| Formula | Space group | System | Theory | Atomic volume [A^3/atom] | experiment |
|---|---|---|---|---|---|
| monoclinic ZnNTe3 | C2/m, no. 12 | - | PBE+D3(BJ) | 23.5 | - |
| WNb | Pm-3m | at 4 GPa | PBE | 16.7 | - |
| rhombohedral LiFe6Ga4 | R-3m, no. 166 | - | PBEsol | 12.7 | - |
| orthorhombic Ti2CuAl | Cmmm, no. 65 | +1.2% strain applied along the [100] axis | EAM (force field) | 16.1 | - |
| rhombohedral Sc2CoFeO6 | R3, no. 146 | - | PBE | 10.2 | - |
| fresnoite-type V3Tl2O8 | - | - | PBE+U | 18.0 | - |
| SiO2 | P6222 | - | PBE | 14.0 | volume = 13.23 Å³/atom (diffraction) |
| TiWC2 | R-3m | - | LDA | 9.8 | - |
| cubic Mg4VN4 | P-43m, no. 215 | -1.2% isotropic strain within the (001) plane | MACE-MPA-0 (machine-learned potential) | 12.1 | - |
| InGaAs2 | P3m1 | - | PBEsol | 25.4 | - |
| rhombohedral Li2ZrWO6 | R3, no. 146 | - | r2SCAN | 10.7 | - |
| monoclinic LaSm3Cr4O12 | Pm, no. 6 | - | PBE+U | 11.9 | - |